ordered GaAs$_{0.75}$P$_{0.25}$ [P-43m, No. 215] / GFN1-xTB (tight binding) / polycrystalline transverse sound velocity 2.561 km/s / Debye temperature derived from elastic moduli 296.2 K
ordered Hf$_{0.5}$Ti$_{0.5}$N [P4/mmm, No. 123] / RPBE / density of states within about 0.2 eV of the Fermi energy 0.401 states/eV per atom / average Fermi velocity 7.476 10⁵ m/s
BiSbSe2Te [R3m], sheet, 1 layer / TPSS / calculated band gap E$_g$ 0.98 eV; vs observed: bulk BiSbSe2Te (alloy, R-3m): band gap 0.16 eV (300 K, onset of infrared transmittance)
Cu2CdSnO4 [P312] / PBE+rVV10L+U (remark: doubtful) / density of states within about 0.4 eV of the Fermi energy 0.134 states/eV per atom
BiSbSeTe$_2$, tin dopant on an antimony site in a sheet, 1 in 4 / PBE (remark: doubtful: it includes the strain energy of another functional's geometry) / substitution energy 0.10 eV
Cu$_2$Al$_3$(10-10) surface [P-3m1, No. 164], 14.4 Å film / r2SCAN (remark: doubtful: it includes the strain energy of another functional's geometry) / surface energy per unit area 1.62 J m⁻²
ordered Ga$_{0.25}$Al$_{0.75}$P$_{0.25}$As$_{0.75}$(010) surface [Cm, No. 8], 6.0 Å film / PBEsol+D3(BJ) / calculated smallest direct gap 0.334 eV
HfSn$_2$(0001) surface [P6$_2$22, No. 180], 7.6 Å film / PBEsol / density of states within about 0.2 eV of the Fermi energy 0.829 states/eV per atom